CuGaP (#216)
functional: r2SCAN+rVV10
magnetic moment: 0.00 μB per atom

SrCo2GeO6 (#2)
functional: r2SCAN+U
magnetic moment: 0.00 μB per atom

Cr2Mn3H5 (C2/m)
functional: r²SCAN
magnetic moment: 0.00 μB per atom

columbite-type NiV2O6 (Pbcn)
functional: r2SCAN+U
remark: the magnetic order is undecided
magnetic moment: 0.22 μB per atom

TcSi (P213)
functional: revTPSS
magnetic moment: 0.00 μB per atom

Pd2O(SO4) (Cmce)
functional: r2SCAN+rVV10
magnetic moment: 0.00 μB per atom

Zr3Tl2B4 (#164)
functional: r²SCAN
magnetic moment: 0.08 μB per atom

IrVO3 (#6)
functional: r2SCAN+U
remark: the magnetic order is undecided
magnetic moment: 0.21 μB per atom

BeAl2VO6 (#14)
functional: r2SCAN+U
remark: the magnetic order is undecided
magnetic moment: 0.00 μB per atom

zinc zirconate (#161)
functional: r²SCAN
magnetic moment: 0.00 μB per atom

Ba3HfSe5 (#193)
functional: r²SCAN
magnetic moment: 0.00 μB per atom

Ti3V2N5 (P2/c)
functional: r²SCAN
magnetic moment: 0.00 μB per atom

Hf3O5 (#14)
functional: r²SCAN
magnetic moment: 0.00 μB per atom

RuMoF6 (#74)
functional: r2SCAN+U
magnetic moment: 0.00 μB per atom

Sb(SO4)F3 (#19)
functional: r2SCAN+rVV10
magnetic moment: 0.00 μB per atom

distorted inverse spinel lithium copper vanadate
functional: r²SCAN
magnetic moment: 0.00 μB per atom
observed: saturation moment per atom = 0.1643 μB (single crystal, in a saturating field, along c, 1.3 K, pulsed-field magnetisation)

LaPdCu2 (#51)
functional: r2SCAN+rVV10
magnetic moment: 0.00 μB per atom

Y2ZrGeSe6 (#166)
functional: r2SCAN+rVV10
magnetic moment: 0.00 μB per atom

Ni2Mo3O8 (#186)
functional: r²SCAN
magnetic moment: 0.31 μB per atom

CsSeO2F (#62)
functional: r²SCAN
magnetic moment: 0.00 μB per atom

AgPtSe2 (#11)
functional: r2SCAN+rVV10
magnetic moment: 0.00 μB per atom

PaSc3OsPt3Sb4 (R3m)
functional: r²SCAN
magnetic moment: 0.00 μB per atom

Fe16Al4Ge3O32 (#1)
functional: r²SCAN
remark: the magnetic order is undecided
magnetic moment: 0.47 μB per atom

Cu2SeO6 (#2)
functional: r2SCAN+U
magnetic moment: 0.11 μB per atom